When TiHf₂Pb₃O₉ (Pm) is calculated with r2SCAN meta-GGA (remark: doubtful), the cell length c is 12.15 angstrom.
When ordered CdCl₁.₅Br₀.₅ (P3m1) is calculated with PBE+D3(BJ) (remark: doubtful), the cell length c is 11.90 angstrom.
We ran DFT (PBE) on SnPbCl₄ (R3̄m) (-3.6% biaxial strain in the (11-20) plane) and found that its cell length c is 23.42 angstrom, its theoretical density is 4.640 g/cc, its avg. NN distance rNN is 2.937 angstrom, its shortest bond length from Sn to its first coordination sphere is 2.926 angstrom, its distance from Sn to its farthest first-shell neighbor is 3.063 angstrom and its relative change in the (112̄0) interplanar spacing is 4.265 %.
When ordered Hf₀.₅Zr₀.₅N (P4/mmm) (+3% biaxial strain in the (100) plane) is calculated with DFT (PBEsol), the cell length c is 4.661 angstrom, the theoretical density is 10.27 g/cc, the avg. NN distance rNN is 2.274 angstrom, the shortest bond length from N to its first coordination sphere is 2.274 angstrom, the distance from N to its farthest first-shell neighbor is 2.331 angstrom and the relative change in the (100) interplanar spacing is -1.889 %.
We ran DFT (PBE) on Zn5Se2Te3 (R3m) (-1% biaxial strain in the (10-10) plane) and found that its cell length c is 51.44 angstrom, its theoretical density is 5.380 g/cc, its avg. NN distance rNN is 2.557 angstrom, its shortest bond length from Te to its first coordination sphere is 2.624 angstrom, its distance from Te to its farthest first-shell neighbor is 2.657 angstrom and its relative change in the (101̄0) interplanar spacing is 0.776 %.
We ran DFT (PBE) on tetragonal WSi2 (I4/mmm) (-1.5% biaxial strain in the (100) plane) and found that its cell length c is 7.759 angstrom, its theoretical density is 9.909 g/cc, its avg. NN distance rNN is 2.580 angstrom, its shortest bond length from W to its first coordination sphere is 2.593 angstrom, its distance from W to its farthest first-shell neighbor is 2.616 angstrom and its relative change in the (100) interplanar spacing is 0.802 %. Experimentally, unstrained WSi2 (C11b, I4/mmm) has a = 3.213, c = 7.887 Å. Experimentally, unstrained WSi2 (tetragonal, I4/mmm) has a density of 9.857 g/cm³.
When AlPS₄ (P4̄2c) (+0.8% biaxial strain in the (001) plane) is calculated with PBE+D3(BJ) (remark: doubtful), the cell length c is 8.565 angstrom.
When CuGaO2 (R3m) (+2.4% biaxial strain in the (10-10) plane) is calculated with DFT-LDA, the cell length c is 15.71 angstrom, the theoretical density is 5.882 g/cc, the avg. NN distance rNN is 1.882 angstrom, the shortest bond length from Ga to its first coordination sphere is 1.836 angstrom, the distance from Ga to its farthest first-shell neighbor is 1.951 angstrom and the relative change in the (101̄0) interplanar spacing is -2.763 %. As measured, unstrained CuGaO2 (R-3m) has a density of 6.034 g/cm³ (X-ray).
When LiBiO3 (R-3) is calculated with DFT (PBEsol) (remark: doubtful), the cell length c is 14.43 angstrom.
We ran DFT (PBEsol) on Li2Cr3TeO8 (R-3m) (+1.5% biaxial strain in the (10-10) plane) and found that its cell length c is 15.39 angstrom, its theoretical density is 4.593 g/cc, its avg. NN distance rNN is 1.994 angstrom, its shortest bond length from O to its first coordination sphere is 1.975 angstrom, its distance from O to its farthest first-shell neighbor is 2.176 angstrom and its relative change in the (101̄0) interplanar spacing is -1.041 %.
When Dion–Jacobson layered perovskite Nb₂LaCsO₇ (+1% uniaxial strain along [100]) is calculated with DFT (PBE), the cell length c is 11.44 angstrom, the theoretical density is 5.311 g/cc, the avg. NN distance rNN is 2.127 angstrom, the shortest bond length from O to its first coordination sphere is 1.785 angstrom, the distance from O to its farthest first-shell neighbor is 2.249 angstrom and the average lateral strain is -0.231 %. Experimentally, unstrained Nb2LaCsO7 (P4/mmm) has a = 3.908, c = 11.16 Å (296 K, diffraction).
We ran DFT (PBEsol) on Ti₄CN (I4̄m2) (-1% uniaxial strain along [100]) and found that its cell length c is 8.830 angstrom, its theoretical density is 4.758 g/cc, its avg. NN distance rNN is 2.060 angstrom, its shortest bond length from Ti to its first coordination sphere is 2.051 angstrom, its distance from Ti to its farthest first-shell neighbor is 2.091 angstrom and its average lateral strain is 0.212 %.
When ordered W₀.₇₅Mo₀.₂₅O₃ (P4) (-2.4% biaxial strain in the (100) plane) is calculated with DFT (PBEsol), the cell length c is 7.694 angstrom, the theoretical density is 6.708 g/cc, the avg. NN distance rNN is 1.828 angstrom, the shortest bond length from W to its first coordination sphere is 1.759 angstrom, the distance from W to its farthest first-shell neighbor is 1.909 angstrom and the relative change in the (100) interplanar spacing is 0.763 %.
When Ti₈N₅ (P4̄m2) (+1.5% biaxial strain in the (100) plane) is calculated with r2SCAN meta-GGA, the cell length c is 8.723 angstrom, the theoretical density is 4.905 g/cc, the avg. NN distance rNN is 2.060 angstrom, the shortest bond length from N to its first coordination sphere is 2.019 angstrom, the distance from N to its farthest first-shell neighbor is 2.246 angstrom and the relative change in the (100) interplanar spacing is -1.224 %.
When tetragonal scheelite VBiO₄ (I4₁/a) (+0.75% uniaxial strain along [110]) is calculated with DFT (PBEsol), the cell length c is 11.54 angstrom, the theoretical density is 7.101 g/cc, the avg. NN distance rNN is 1.844 angstrom, the shortest bond length from Bi to its first coordination sphere is 2.420 angstrom, the distance from Bi to its farthest first-shell neighbor is 2.458 angstrom and the average lateral strain is -0.256 %. Experimentally, unstrained VBiO4 (pucherite, Pbcn) has a density of 6.63 g/cm³ (calculated from unit cell, X-ray). Experimentally, unstrained VBiO4 (tetragonal scheelite type, I41/a) has a = 5.147, c = 11.722 Å.
We ran DFT-LDA on Pt3Fe (P4/mmm) (+1.6% uniaxial strain along [100]) and found that its cell length c is 3.781 angstrom, its theoretical density is 18.86 g/cc, its avg. NN distance rNN is 2.689 angstrom, its shortest bond length from Fe to its first coordination sphere is 2.689 angstrom, its distance from Fe to its farthest first-shell neighbor is 2.732 angstrom and its average lateral strain is -0.543 %. Measurements on unstrained Pt3Fe (isoferroplatinum, Pm-3m) find a density of 18.42 g/cm³ (calculated from X-ray cell).
When MgCo6Ge6 (P6/mmm) (+1% biaxial strain in the (10-10) plane) is calculated with DFT (PBEsol), the cell length c is 7.700 angstrom, the theoretical density is 8.097 g/cc, the avg. NN distance rNN is 2.434 angstrom, the shortest bond length from Ge to its first coordination sphere is 2.398 angstrom, the distance from Ge to its farthest first-shell neighbor is 2.609 angstrom and the relative change in the (101̄0) interplanar spacing is -0.625 %. In experiments on unstrained MgCo6Ge6 (P6/mmm), a = 5.071, c = 7.745 Å (diffraction).
We ran DFT (PBEsol) on Sr2ZrTiO6 (P4mm) (remark: doubtful) and found that its cell length c is 8.140 angstrom and its minimum distance from Ti to any other atom is 1.818 angstrom.
We ran DFT (PBEsol) on Mn6ZnSnC2 (P4/mmm) (+3.6% uniaxial strain along [100]) and found that its cell length c is 7.588 angstrom, its theoretical density is 7.855 g/cc, its avg. NN distance rNN is 2.067 angstrom, its shortest bond length from C to its first coordination sphere is 1.884 angstrom, its distance from C to its farthest first-shell neighbor is 1.978 angstrom and its average lateral strain is -0.696 %.
We ran DFT (PBEsol) on NaBiTiSnO6 (R3) (-1% uniaxial strain along [11-20]) and found that its cell length c is 13.91 angstrom, its theoretical density is 6.733 g/cc, its avg. NN distance rNN is 2.049 angstrom, its shortest bond length from Sn to its first coordination sphere is 2.024 angstrom, its distance from Sn to its farthest first-shell neighbor is 2.120 angstrom and its average lateral strain is 0.347 %.
When Al₈Mn₄Sc (I4/mmm) (+0.5% uniaxial strain along [100]) is calculated with DFT (PBEsol), the cell length c is 4.867 angstrom, the theoretical density is 4.378 g/cc, the avg. NN distance rNN is 2.541 angstrom, the shortest bond length from Al to its first coordination sphere is 2.496 angstrom, the distance from Al to its farthest first-shell neighbor is 3.142 angstrom and the average lateral strain is -0.090 %. In the lab, unstrained Al8Mn4Sc (I4/mmm) shows a = 8.773, c = 5.063 Å (diffraction).
We ran DFT (PBEsol) on greenockite (CdS) (-1% biaxial strain in the (10-10) plane) and found that its cell length c is 6.654 angstrom, its theoretical density is 4.876 g/cc, its avg. NN distance rNN is 2.518 angstrom, its shortest bond length from S to its first coordination sphere is 2.518 angstrom, its distance from S to its farthest first-shell neighbor is 2.522 angstrom and its relative change in the (101̄0) interplanar spacing is 1.146 %. Experiment gives unstrained CdS (P63mc) a density of 4.82 g/cm³ (300 K). Experiment gives unstrained CdS (wurtzite, P63mc) a = 4.14, c = 6.72 Å (298 K).
We ran rev-vdW-DF2 on ordered ReS₁.₅Se₀.₅ (P6̄m2) (remark: doubtful) and found that its cell length c is 24.82 angstrom.
When NiBiO₃ (R3c) (no spin) is calculated with DFT (PBE) (remark: doubtful), the cell length c is 13.39 angstrom.